Computed values

compound & space group & theory & bulk modulus [GPa] & measured \\
\hline
Ag$_{2}$CdSiS$_{4}$ & Pc & DFT-r2SCAN & 60 & - \\
Tl$_{2}$Ag$_{2}$ThSe$_{4}$ & C2/m & DFT-r2SCAN & 35 & - \\
PbZrO$_{4}$ & Cmmm & DFT-r2SCAN & 176 & - \\
cubic strontium cobaltite & - & DFT-r2SCAN & 157 & - \\
GeSe & R-3m & r2SCAN+rVV10 & 33 & GeSe (Pnma): bulk modulus = 37.9 GPa \\
Ti$_{7}$Ni$_{3}$ & P6$_{3}$mc & DFT-r2SCAN & 127 & - \\
Cu2MgGeTe4 & I-42m & DFT-r2SCAN & 50 & - \\
GdCuO$_{2}$ & R$\bar{3}$m & DFT-r2SCAN & 123 & - \\
TlPbSe2 & Pmmn & r2SCAN+rVV10 & 50 & - \\
Y$_{4}$Cd$_{3}$In & R$\bar{3}$m & DFT-r2SCAN & 62 & - \\
Mn$_{2}$AlC & P6$_{3}$/mmc & DFT-r2SCAN & 166 & - \\
Al$_{2}$CTe & I$\bar{4}$2d & r2SCAN+rVV10 & 98 & - \\
SrCa$_{3}$Pt & Cmmm & DFT-r2SCAN & 24 & - \\
Lu$_{2}$Co$_{2}$Cl & P6$_{3}$/mmc & DFT-PBEsol & 59 & - \\
BaIn$_{2}$Te$_{4}$ & Cccm & r2SCAN+rVV10 & 24 & - \\
BaSeF & C2/m & r2SCAN+rVV10 & 47 & - \\
PdCu$_{3}$Au$_{4}$ & P4/mmm & DFT-r2SCAN & 161 & - \\
FeCoB$_{2}$ & Pmc2$_{1}$ & DFT-r2SCAN & 278 & - \\
PbCu$_{2}$Se$_{2}$S & Cmc2$_{1}$ & DFT-r2SCAN & 58 & - \\
MnFeB$_{2}$ & Pmc2$_{1}$ & DFT-r2SCAN & 192 & - \\
vanadium monoxide & Pmmn & r2SCAN+U & 180 & - \\
SrBiO$_{2}$Cl & Cmcm & DFT-r2SCAN & 46 & - \\
Zn$_{5}$SeS$_{4}$ & P3m1 & r2SCAN+rVV10 & 78 & - \\
beta-MnS & F-43m & DFT-r2SCAN & 60 & MnS (alabandite, Fm-3m): bulk modulus = 72 GPa (powder, isothermal, static compression) \\